First-principles data

| Formula | Symmetry | Case | Functional | Remark | Result | observed |
|---|---|---|---|---|---|---|
| Ta | Fm-3m | - | CHGNet 0.3.0 (machine-learned potential) | doubtful: the cell is unstable against strain in DFT | C11 110.7 GPa; C12 141.8 GPa; C44 34.12 GPa | - |
| CoFe | P-6m2 | - | MACE-MPA-0 (machine-learned potential) | - | C11 149.2 GPa; C12 165.0 GPa; C13 74.32 GPa; C33 227.5 GPa; C44 24.97 GPa | - |
| LiScFe2O4 | P4/mmm | - | PET-OMat-S (machine-learned potential) | - | C11 290.2 GPa; C12 167.6 GPa; C13 5.72 GPa; C33 134.7 GPa; C44 -395.4 GPa | - |
| magnesium arsenide (Mg3As2) | P-3m1, No. 164 | on the lattice of Mg3Sb2 | SevenNet-0 (machine-learned potential) | - | C11 32.97 GPa; C12 17.25 GPa; C13 4.81 GPa; C33 36.02 GPa; C44 -0.37 GPa | - |
| Rb5AuSe3 | P-62m | - | PET-MAD-S 1.6 (machine-learned potential) | - | C11 25.56 GPa; C12 19.50 GPa; C13 -0.12 GPa; C33 18.88 GPa; C44 0.26 GPa | - |
| strontium carbide (SrC2) | I4/mmm, No. 139 | on the lattice of BaC2 | PET-OMAD-S (machine-learned potential) | - | C11 59.10 GPa; C12 -4.87 GPa; C13 7.79 GPa; C33 60.48 GPa; C44 -6.74 GPa | - |
| intermetallic PdAl2 | Fm-3m, No. 225 | - | EAM (force field) | - | C11 65.14 GPa; C12 82.07 GPa; C44 -43.91 GPa | - |
| VFe2Hf | Fm-3m | - | SevenNet-0 (machine-learned potential) | - | C11 222.6 GPa; C12 134.2 GPa; C44 -17.38 GPa | - |
| AuGaSe2 | P-3m1 | - | PET-OMat-S (machine-learned potential) | - | C11 64.50 GPa; C12 81.83 GPa; C13 61.37 GPa; C33 116.0 GPa; C44 -38.57 GPa | - |
| beta-TaRu | - | - | SevenNet-l3i5 (machine-learned potential) | doubtful: the cell is unstable against strain in DFT | C11 251.4 GPa; C12 260.6 GPa; C44 73.86 GPa | - |
| Ag3Cu3Al2 | R-3m | - | SevenNet-l3i5 (machine-learned potential) | - | C11 152.2 GPa; C12 99.20 GPa; C13 85.81 GPa; C33 110.3 GPa; C44 0.61 GPa | - |
| Si3C2Sn | I-4m2 | - | PET-OMat-S (machine-learned potential) | - | C11 234.2 GPa; C12 20.97 GPa; C13 42.20 GPa; C33 145.2 GPa; C44 -15.83 GPa | - |
| intermetallic MgBi2 | P6/mmm, No. 191 | - | SevenNet-l3i5 (machine-learned potential) | doubtful: the cell is unstable against strain in DFT | C11 24.49 GPa; C12 85.22 GPa; C13 27.18 GPa; C33 71.42 GPa; C44 -3.18 GPa | - |
| intermetallic LiMg | P4/mmm, No. 123 | - | vdW-DF | doubtful: the k-mesh, or the interpolation on it, may be too coarse | C11 35.38 GPa; C12 17.26 GPa; C13 19.40 GPa; C33 27.76 GPa | - |
| tin oxide (SnO2) | P4_2/nmc, No. 137 | - | r2SCAN | doubtful: the cell is unstable against strain in DFT | C11 286.2 GPa; C12 271.1 GPa; C13 71.72 GPa; C33 199.0 GPa; C44 -28.00 GPa | - |
| Ba2AsTaS6 | R-3, No. 148 | - | PET-OMat-S (machine-learned potential) | - | C11 53.12 GPa; C12 101.1 GPa; C13 45.25 GPa; C33 94.85 GPa; C44 -26.60 GPa | - |
| Y4Sb2Te3 | P-43m, No. 215 | - | PET-MAD-S 1.6 (machine-learned potential) | - | C11 27.23 GPa; C12 41.74 GPa; C44 3.06 GPa | - |
| Ba | Im-3m | - | SevenNet-0 (machine-learned potential) | - | C11 -6.69 GPa; C12 16.97 GPa; C44 16.18 GPa | C11 12.6 GPa (single crystal), C12 8 GPa (single crystal), C44 9.5 GPa (300 K, inelastic neutron scattering) |
| InBN2 | R3m | - | PET-MAD-S 1.6 (machine-learned potential) | - | C11 -85.17 GPa; C12 456.4 GPa; C13 122.3 GPa; C33 555.3 GPa; C44 49.54 GPa | - |
| 2H-CuScO2 | P63/mmc | - | PBEsol | doubtful | C11 218.1 GPa; C12 72.45 GPa; C13 109.1 GPa; ν_VRH 0.359; vL (polycrystal) 6.744 km/s | - |
| lead mercury sulfide (PbHgS2) | R3m, No. 160 | - | PBE+D3 | doubtful: the cell is unstable against strain in DFT | C11 23.04 GPa; C12 14.06 GPa; C13 -2.89 GPa; C33 71.87 GPa; C44 -26.13 GPa | - |
| bcc In | - | - | PET-OMat-S (machine-learned potential) | - | C11 43.31 GPa; C12 35.21 GPa; C44 -0.10 GPa | - |
| intermetallic PdAu3Ag | P3m1, No. 156 | - | PET-OMat-S (machine-learned potential) | - | C11 118.8 GPa; C12 116.8 GPa; C13 68.73 GPa; C33 179.6 GPa; C44 2.74 GPa | - |
| Ti2AlSn | P63/mmc | - | PET-OMat-S (machine-learned potential) | - | C11 82.32 GPa; C12 130.5 GPa; C13 78.02 GPa; C33 157.8 GPa; C44 35.65 GPa | - |
| tetragonal HfO2 | - | - | PBE | - | C11 351.1 GPa; C12 231.1 GPa; C13 58.17 GPa; C33 280.8 GPa; C44 -8.60 GPa | - |
| β-Sn3N4 | - | - | PET-OMAD-S+D3(BJ) (machine-learned potential) | - | C11 144.8 GPa; C12 110.3 GPa; C13 72.46 GPa; C33 253.4 GPa; C44 -7.66 GPa | - |
| bcc Ni | - | - | PBEsol | doubtful: the cell is unstable against strain in DFT | C11 170.1 GPa; C12 244.6 GPa; C44 173.1 GPa | - |
| gold copper chloride (AuCuCl2) | P4/mmm, No. 123 | - | SevenNet-l3i5 (machine-learned potential) | doubtful: it relaxed to a cell whose proportions differ from the given one's by over 8% | C11 4.34 GPa; C12 4.04 GPa; C13 10.00 GPa; C33 276.6 GPa; C44 0.07 GPa | - |
| yttrium silver scandium hydride (YAg2ScH8) | I-4, No. 82 | - | PET-MAD-S 1.6 (machine-learned potential) | - | C11 81.48 GPa; C12 67.44 GPa; C13 50.78 GPa; C33 133.2 GPa; C44 -3.39 GPa | - |
| titanium platinum silicide (TiPtSi2) | P4/mmm, No. 123 | - | PBE | doubtful: the cell is unstable against strain in DFT | C11 172.2 GPa; C12 195.2 GPa; C13 132.0 GPa; C33 233.6 GPa; C44 23.35 GPa | - |
| intermetallic RuCu2 | Fm-3m, No. 225 | - | PET-OMat-S (machine-learned potential) | - | C11 112.9 GPa; C12 126.0 GPa; C44 -12.70 GPa | - |
| cubic Ag2O | Pn-3m | - | r2SCAN | - | C11 84.08 GPa; C12 82.74 GPa; C44 -0.69 GPa | - |